Simulation summary

HSEsol gives Heusler Ru2HfSn a computed direct band gap of 0.39 eV. LDA predicts that L12 YPt3 has an E_f of -1.02 eV atom⁻¹. In the lab, it shows a formation enthalpy of -348 kJ/mol (give or take 0.021, by direct synthesis calorimetry). evGW0 predicts that zircon-type yttrium orthoarsenate [I41/amd, #141] (geometry: r2SCAN) has a computed band-gap energy of 7.56 eV. revPBE gives galaxite (manganese aluminum oxide) an elastic stiffness coefficient c33 of 241 GPa, an elastic stiffness coefficient c44 of 93.6 GPa and an elastic stiffness coefficient c66 of 93.6 GPa. In the lab, it shows a C44 of 124.9 GPa (single crystal, Brillouin scattering).